Calculated properties

| compound | space group | case | theory | remark | result | measured |
|---|---|---|---|---|---|---|
| one-third collapsed orthorhombic SrNi2P2 | - | - | r²SCAN | - | enthalpy of formation -0.86 eV per atom | - |
| Zr3SiO8 | I-42m | - | r²SCAN | - | total (electronic + ionic) dielectric constant 21.1 | - |
| (121)-oriented Ba2Pt3Ge5 surface | Ibam | - | r²SCAN | - | vacuum work function 2.39 eV | - |
| InSe3 | P1 | - | rev-vdW-DF2 | - | net spin moment 0.00 μB per atom | - |
| (201)-oriented YGa6 surface | P4/nbm | - | r²SCAN | - | surface formation energy 0.76 J m-2 | - |
| (100)-oriented YInN2 surface | Pmma | - | r²SCAN | - | surface formation energy 0.85 J m-2 | - |
| (211)-oriented BeGeAs2 surface | I-42d | - | r²SCAN+rVV10 | - | surface formation energy 1.16 J m-2 | - |
| andalusite (Al2SiO5) | - | temperature: 300 | r²SCAN | - | κL along the highest-κ direction at 300 K (r2SCAN, BTE) 14.28 W/(m·K); direction-averaged phonon thermal conductivity of the isotopically pure crystal at 300 K from the Boltzmann transport equation with r2SCAN 11.80 W/(m·K); fractional four-phonon contribution to the inverse lifetime of heat-carrying phonons at 300 K from Boltzmann transport theory at the r2SCAN level 6.9 %; phonon mean-free-path at a normalised accumulated thermal conductivity of 0.5 at 300 K (Peierls–Boltzmann equation, r²SCAN) 49.8 nm; lattice thermal conductivity along the a axis at 300 K from the Boltzmann transport equation with r2SCAN 7.91 W/(m·K); component of the lattice thermal conductivity tensor along b at 300 K (DFT-r2SCAN, BTE) 12.97 W/(m·K) | thermal conductivity = 11 W/(m K) (andalusite, 273 K) |
| NaGe2VO6 | C2/c | - | r²SCAN | - | enthalpy of formation -2.10 eV per atom | - |
| ScAsO3 | Pnma | - | G0W0 from r²SCAN | - | calculated difference between the direct and fundamental G0W0 band gaps without excitonic effects 0.46 eV | - |
| (001)-oriented Na2Te2O7 surface | Imma | - | r²SCAN | may be polar | surface formation energy 1.12 J m-2 | - |
| D022 HfAl3 | I4/mmm | - | r²SCAN | - | transport spin polarization (negative if minority spins dominate) 0.00 %; smallest principal value of the plasma frequency tensor 4.76 eV; maximum plasma frequency over all directions 5.17 eV; ρλ figure of merit 15.2 10⁻¹⁶ Ω m²; minimum ρλ over the transport axes 14.8 10⁻¹⁶ Ω m²; resistivity × electron MFP, worst axis 16.0 10⁻¹⁶ Ω m² | - |
| MgTaN2 | R-3m | - | r²SCAN | - | root mean square Fermi velocity 7.10 10⁵ m/s; unscreened plasma frequency along a 6.63 eV; plasma frequency along the b axis 6.63 eV; ωp,c 2.87 eV | - |
| TiMnZnGa | Pmmm | - | r²SCAN, with independent particles | - | imaginary part of the film's refractive index at 193 nm 2.58; index of refraction of the film at 193 nm 1.57 | - |
| (100)-oriented IrPtB surface | Fdd2 | - | r²SCAN | - | vacuum work function 5.35 eV | - |
| CrB-type SrSi | Cmcm | - | r²SCAN | - | enthalpy of formation -0.55 eV per atom | formation enthalpy = -103.4 kJ/mol (powder, 298 K, Knudsen effusion mass spectrometry and weight loss) |
| (001)-oriented MgZr8 surface | I4/mmm | - | r²SCAN | - | vacuum work function 3.51 eV | - |
| Ag3SnTe3 | R-3 | (0001) surface | r²SCAN | - | vacuum work function 4.68 eV | - |
| In4Se3S2 | C2/m | - | r²SCAN+rVV10 | - | calculated band gap Eg 0.00 eV | - |
| NbV2C | C2/m | - | r²SCAN | - | root mean square Fermi velocity 3.36 10⁵ m/s | - |
| CaLaFeVO6 | Pc | - | r²SCAN | - | V/N 11.4 Å^3/atom | - |
| Cs2Mo3O10 | C2/c | - | r²SCANh | - | total (electronic + ionic) dielectric constant 7.4 | - |
| LaRhP | I41md | - | r²SCAN | - | ρ 7.32 g/cm3; E_hull (compound itself excluded from the hull) -19 meV atom⁻¹; N(EF) 0.50 per eV per atom | - |
| Na2LiTiF6 | P21/c | - | r²SCAN+U | - | shear modulus 25 GPa; Young's modulus (Y) 65 GPa | - |
| Li3LuCl6 | C2 | - | HSE06 | - | calculated direct gap Eg^dir 6.91 eV | - |
| CsAg5Te4 | P2/c | - | r²SCAN | - | V/N 29.5 Å^3/atom | - |
| Li2CdSnS4 | Pmn21 | - | r²SCAN+rVV10 | - | lattice thermal conductivity along the a axis at 300 K from the Boltzmann transport equation with r2SCAN 7.48 W/(m·K); component of the lattice thermal conductivity tensor along b at 300 K (DFT-r2SCAN, BTE) 3.12 W/(m·K); c-axis κ_lat at 300 K from first-principles Boltzmann transport (r²SCAN) 5.44 W/(m·K); phonon mean-free-path at a normalised accumulated thermal conductivity of 0.5 at 300 K (Peierls–Boltzmann equation, r²SCAN) 81.4 nm; direction-averaged phonon thermal conductivity of the isotopically pure crystal at 300 K from the Boltzmann transport equation with r2SCAN 5.49 W/(m·K); relative weight of four-phonon processes in the scattering of heat-conducting phonons at 300 K from r2SCAN with van der Waals interactions 12.7 % | - |
| Fe5Ni7 | P4/mmm | - | r²SCAN | - | V/N 11.0 Å^3/atom | - |
| Cs2PtC2 | P-3m1 | - | HSE06 | - | V/N 29.6 Å^3/atom | volume = 28.71 Å³/atom (diffraction) |
| Lu2MgS4 | Fd-3m | - | r²SCAN | - | shear modulus 29 GPa; Young's modulus (Y) 76 GPa | - |
| MgPtO3 | R-3 | - | r²SCAN | - | net spin moment 0.00 μB per atom | - |
| Ba2SrO3 | Immm | - | r²SCAN+rVV10 | - | shear modulus 43 GPa; Young's modulus (Y) 110 GPa | - |